Calculated properties

Crystal	Space group	Method	Volume per atom [A^3/atom]	measured
C12H12N2Se2	P-1	rVV10	11	-
orthorhombic C4H5NO3	P212121	HSE06+D3	9	volume = 9.41 Å³/atom (133 K, diffraction)
tetragonal V5CoSi2	P-4m2	PET-OMat-S (machine-learned potential)	13	-
tetragonal LiPtPd2	P4/mmm	HSE06	14	-
tetragonal Co3Ni2	P4/mmm	PET-OMat-S (machine-learned potential)	11	-
orthorhombic NbV2Si6	C222	PET-OMat-S (machine-learned potential)	14	-
WNiP	P-62m	MACE-MPA-0 (machine-learned potential)	12	-
tetragonal B5PN2Sb2	I-4m2	PET-OMAD-S (machine-learned potential)	11	-